| Compound | Space group | Case | experimental value | Functional | Remark | Result |
|---|---|---|---|---|---|---|
| MgZn3O4 | R-3m | (11-20) surface, 7.6 Å film | - | r²SCAN | doubtful: it includes the strain energy of another functional's geometry | surface energy 1.93 J/m2 |
| LiLa2FeO6 | R-3 | Mn replacing Fe (Mn_Fe), substituted fraction x = 1/4 | - | GGA-PBEsol | - | calculated widest gap near the Fermi level 0.431 eV |
| (11-20)-oriented Si2CGe surface | P3m1 | 5.2 Å thick film | - | GGA-PBEsol | - | work function 4.67 eV |
| AuZn | P63/mmc | neutral Au vacancy, 32-atom cell | - | BLYP | doubtful: the k-mesh, or the interpolation on it, may be too coarse | density of states within about 0.4 eV of the Fermi level 0.272 states/eV per atom |
| Ga3SeS2 | - | atomically thin sheet | - | HSE06@PBE | - | calculated band gap 2.98 eV |
| Ta3S4 | C2/m | - | - | GGA-PBE | - | density of states within about 0.4 eV of the Fermi level 0.434 states/eV per atom |
| GeSi9 | R3m | P replacing Si (P_Si) (site 4 of 9), substituted fraction x = 1/36 | - | LDA | - | calculated gap between filled and empty levels 0.000 eV |
| D03 Ta3W | - | - | - | GGA-PBE | - | density of states within about 0.4 eV of the Fermi level 1.041 states/eV per atom; shear modulus (Hill average) 75.60 GPa; Young's modulus (Hill average) 203.7 GPa; energy of mixing from Ta and W in the Im-3m structure -41.81 meV/atom; Poisson's ratio (Hill average) 0.347; longitudinal speed of sound in a polycrystal 4.343 km/s |
| AlN | F-43m | - | AlN (P63mc): volume 10.43 Å³/atom (diffraction) | PBE+D3(BJ) | - | volume 10.5 Å³/atom |
| fluorite-type CoSi2 | Fm-3m | (111) surface, 6.2 Å film | - | rVV10 | doubtful: it includes the strain energy of another functional's geometry | surface energy 1.46 J/m2 |
| LiHg3 | - | thin (0001)-oriented layer, ≈7 Å thick, Hg → Au substitution at the outermost Hg sites | - | AM05 | - | work function 4.17 eV |
| Mg2GeSiN4 | Pc | Ga substituting for Si, 1 in 4 | - | GGA-PBE | - | calculated widest gap near the Fermi level 3.225 eV; calculated gap between filled and empty levels 0.000 eV |
| InTe | Fm-3m | Cl substituting for Te, 1 in 16 | - | RPBE | doubtful: it includes the strain energy of another functional's geometry | substitution energy -0.80 eV |
| InGa3Se3S | P3m1 | Ge substituting for Ga (next to 1 Ga and 3 S), 1 in 12 | - | PBE+D3(BJ) | - | lattice constant a 3.816 Å; lattice constant c 15.87 Å; mean distance from the doped site to its 4 nearest neighbours 2.487 Å; change in volume per atom 0.812 % |
| (100)-oriented high-temperature tetragonal niobium oxyphosphate surface | - | 16.1 Å thick film | - | GGA-PBEsol | - | calculated band gap 2.39 eV |
| WMoSe4 | Cm | atomically thin sheet, 2-layer | - | r2SCAN+D3(BJ) | doubtful | electron affinity 3.90 eV |